- Ti-Ru-Co-Cu compound Ti$_3$RuCoCu in I4/mmm, no. 139, ordering with I4/mmm symmetry, 100% of pairs unlike: rev-vdW-DF2 net moment 0.08 μB/atom
- Gd2WO6 in I-42m: DFT (r2SCAN) net moment 1.56 μB/atom
- lanthanum neodymium tin oxide (LaNd$_2$SnO) in P4/mmm, no. 123, ε$_{biax}$ = +2% in the (001) plane, all other strains zero: DFT-PBEsol (remark: doubtful: the cells may be in different spin or electronic states, so their differences needn't come from the stated change) net moment 1.61 μB/atom
- Eu$_3$HgSTe$_3$ in R3m, no. 160: hybrid DFT (HSE06) net moment 2.62 μB/atom
- Co-Cu compound Co$_5$Cu$_4$ in I4/mmm, no. 139: DFT-PBEsol net moment 0.90 μB/atom
- Ru-Rh-Co compound Ru$_3$Rh$_4$Co in Amm2, no. 38: DFT (LDA) net moment 0.00 μB/atom
- α-Fe2O3 in R-3c, at 2.5 GPa: HLE17 (remark: doubtful: the result may owe much to the strain of another method's geometry) net moment 1.98 μB/atom; vs experiment: Fe2O3 (α (hematite), R-3c) at ambient pressure: saturation moment per atom 0.002 μB (in a saturating field, along perpendicular to [111], weak ferromagnetic moment of canted antiferromagnet)
- Mn-Co-Zn compound MnCoZn$_2$ in I4/mmm, no. 139, pressure: 3 GPa: hybrid DFT (HSE06) net moment 1.30 μB/atom
- Pr-Cu-Al compound PrCuAl$_3$ in I4mm, no. 107, at the lattice parameters of PrAgAl$_3$: DFT-PBEsol net moment 0.44 μB/atom
- La2FeScSe6 in Fm-3m, at 1 GPa: DFT-PBEsol net moment 0.09 μB/atom
- Gd$_2$S$_2$Te in P$\bar{3}$m1, no. 164, at the lattice parameters of Ac$_2$S$_2$Te: PBEsol+U+SOC net moment 2.78 μB/atom
- MnB4 in Immm, spins 120° spiral: DFT (LDA) net moment 0.00 μB/atom
- sodium molybdenum fluoride (NaMoF$_6$) in Fm$\bar{3}$m, no. 225: r²SCAN+rVV10 net moment 0.12 μB/atom
- Ta-Fe-Co-Sn compound Ta$_3$FeCo$_7$Sn in R3m, no. 160: DFT (r2SCAN) net moment 0.91 μB/atom
- cobalt platinum germanide (CoPt$_4$Ge$_3$) in I4/mmm, no. 139: BLYP net moment 0.00 μB/atom
- V2Fe3Al in P4/mmm: MGGAC net moment 0.16 μB/atom
- indium vanadium fluoride (InVF$_6$) in Fm$\bar{3}$m, no. 225: TPSS net moment 0.25 μB/atom
- Mn₃CoRuGe₃ in P6₃22, no. 182: DFT-PBEsol net moment 1.18 μB/atom
- Zr-Ir-Co compound Zr$_3$IrCo$_2$ in P$\bar{3}$m1, no. 164: GAM net moment 0.45 μB/atom
- Co-Pd-Cu compound Co$_4$PdCu in P$\bar{6}$, no. 174: DFT (LDA) net moment 1.14 μB/atom
- manganese cobalt aluminum germanide (Mn$_2$Co$_4$AlGe) in P4/mmm, no. 123, +3% uniaxial deformation along [001]: DFT (r2SCAN) net moment 1.15 μB/atom
- Cr-Fe-Cu compound CrFe$_5$Cu$_2$ in I4/mmm, no. 139: DFT-PBEsol (remark: doubtful) net moment 0.80 μB/atom
- barium iridium tin oxide (BaIrSnO$_6$) in P312, no. 149: optB88-vdW net moment 0.24 μB/atom
- strontium iron tantalum oxide (Sr$_2$FeTaO$_6$) in P4/mmm, no. 123, ε$_{biax}$ = +3% in the (001) plane, all other strains zero: vdW-DF-cx net moment 0.39 μB/atom
- nickel vanadium sulfide (NiV$_2$S$_4$) in C2/m, no. 12, at the lattice parameters of NiAl$_2$S$_4$: PBEsol+SOC net moment 0.00 μB/atom
- thallium cobalt fluoride (TlCoF$_3$) in P4/mmm, no. 123: hybrid DFT (HSE06) net moment 0.00 μB/atom
- Co-Pd compound CoPd in Pmma, no. 51, biaxial ε$_∥$ = +1.5%, (001) plane: DFT-PBEsol net moment 1.12 μB/atom; vs experiment: unstrained CoPd (alloy, Fm-3m): saturation moment per atom 1.165 μB (magnetic induction)
- Rh7Co in I4/mmm: r²SCAN-L net moment 0.00 μB/atom
- Ti$_2$FePtCo$_2$Al$_2$ in P$\bar{4}$m2, no. 115: DFT (LDA) net moment 0.09 μB/atom
- Ni-Fe-Co compound Ni$_5$FeCo$_4$ in P4/mmm, no. 123: WC net moment 1.26 μB/atom
- Fe3In in P63/mmc, spins parallel: DFT (r2SCAN) net moment 1.95 μB/atom
- titanium niobium molybdenum selenide (Ti$_2$NbMoSe$_8$) in Cm, no. 8, biaxial ε$_∥$ = +1%, (100) plane: hybrid DFT (HSE06) net moment 0.09 μB/atom